Computed values

Hg3SeTe2 [Cm] (ordered Cm structure) was studied in GGA-PBEsol, where its volume per atom equals 32.7 Å^3/atom. Within r²SCAN, Al6C3N2 [R-3m] (-0.5% [1-100] uniaxial strain) is found to have a volume per atom of 11.1 Å^3/atom. Measurements on unstrained Al6C3N2 (R-3m) find a volume of 11.08 Å³/atom (diffraction). Within PET-OMAD-S (machine-learned potential), ZrSi3CGe3 [P3m1] is found to have a volume per atom of 19.6 Å^3/atom. Ba2CdS3 [Pnma] was studied in rev-vdW-DF2, where its volume per atom equals 28.7 Å^3/atom. In experiments on it, the volume is 27.77 Å³/atom (diffraction). Within rev-vdW-DF2, Cl2OSSr2 [C2] is found to have a volume per atom of 24.5 Å^3/atom. beta-molybdenum monoboride [Cmcm] (+0.8% [010] uniaxial strain) was studied in r²SCAN+D3(BJ)-ATM, where its volume per atom equals 10.3 Å^3/atom. Experimentally, unstrained MoB (I41/amd) has a volume of 10.23 Å³/atom (diffraction). Au4Bi4Ca [I4/m] was studied in r²SCAN, where its volume per atom equals 27.0 Å^3/atom. Within rigid-ion Morse (force field), Ca4O10Zr3 [I4/mmm] (under an applied pressure of 4 GPa) is found to have a volume per atom of 13.9 Å^3/atom. Mn3RuSi4Y2 [P-4m2] was studied in PET-OMat-S (machine-learned potential), where its volume per atom equals 16.0 Å^3/atom. Within HSE06+D3, CH4N2Se [Pmc21] (under an applied pressure of 1 GPa) is found to have a volume per atom of 11.1 Å^3/atom. Within GGA-PBEsol, Ir2LaYZn [Pmmn] (under an applied pressure of 3 GPa) is found to have a volume per atom of 19.9 Å^3/atom. bismuth monotelluride [Fm-3m] was studied in OFR2, where its volume per atom equals 32.7 Å^3/atom. Experiment gives BiTe (Fm-3m) a volume of 33.85 Å³/atom (diffraction). Within MS2, Li5PSe [P4/mmm] is found to have a volume per atom of 15.0 Å^3/atom. Ga4Y5 [C2/m] was studied in r²SCAN, where its volume per atom equals 24.8 Å^3/atom. Ga3Ti2 [Cmcm] was studied in GGA-PBEsol, where its volume per atom equals 15.5 Å^3/atom. In experiments on Ga3Ti2 (P4/m), the volume is 15.84 Å³/atom (diffraction). Within r²SCAN, Ge3InIr4Sr2 [P-4m2] is found to have a volume per atom of 19.5 Å^3/atom. Within rev-vdW-DF2, Tl2Al2Se3Te [Pm] is found to have a volume per atom of 29.4 Å^3/atom. YbPd2Pt [P4/mmm] (+0.8% biaxial strain in the (001) plane) was studied in SCAN+rVV10, where its volume per atom equals 15.9 Å^3/atom. Within MACE-MPA-0 (machine-learned potential), Lu2MgO6Si [R-3] is found to have a volume per atom of 10.5 Å^3/atom. calcite-type indium(III) borate (+1% [1-100] uniaxial strain) was studied in DFT-LDA, where its volume per atom equals 10.3 Å^3/atom. Experiment gives unstrained InBO3 (R-3c) a volume of 10.36 Å³/atom (296 K, diffraction). A15 triniobium aluminide (under an applied pressure of 3 GPa) was studied in HISS, where its volume per atom equals 16.9 Å^3/atom. CGe3Pb2 [Cm] was studied in PET-OMAD-S (machine-learned potential), where its volume per atom equals 23.8 Å^3/atom. ordered Pb2SnS0.5Te2.5 [P3m1] was studied in TPSSh, where its volume per atom equals 32.4 Å^3/atom. Within GGA-PBEsol, Mn3Pd5 [P4/mmm] (FM) is found to have a volume per atom of 14.4 Å^3/atom. AuSbSe [C2/m] was studied in r²SCAN, where its volume per atom equals 25.9 Å^3/atom. Within MACE-MPA-0 (machine-learned potential), Co2Cu4MnPt [Fmm2] is found to have a volume per atom of 12.6 Å^3/atom. Within r²SCAN, LiGaO2 [R-3m] is found to have a volume per atom of 10.8 Å^3/atom. Experiment gives LiGaO2 (Pna21) a volume of 10.75 Å³/atom (diffraction). LaPdSn2 [Cmcm] was studied in HSE, where its volume per atom equals 25.1 Å^3/atom. YAlCO [R-3m] (-1.6% uniaxial strain along [11-20]) was studied in SevenNet-l3i5 (machine-learned potential), where its volume per atom equals 13.4 Å^3/atom. Within rVV10, C4H8N2OS [P21/c] (under an applied pressure of 4 GPa) (remark: doubtful: the cell isn't fully relaxed) is found to have a volume per atom of 8.0 Å^3/atom. When C4H8N2OS (P21/c) at ambient pressure is measured, the volume is 10.29 Å³/atom (298 K, diffraction). CaBi2TiO6 [R3] was studied in GGA-PBEsol, where its volume per atom equals 13.8 Å^3/atom. ordered W0.5Mo0.5S0.5Se1.5 [P21/m] (under an applied pressure of 1.5 GPa) was studied in PET-OMAD-S+D3(BJ) (machine-learned potential), where its volume per atom equals 17.9 Å^3/atom.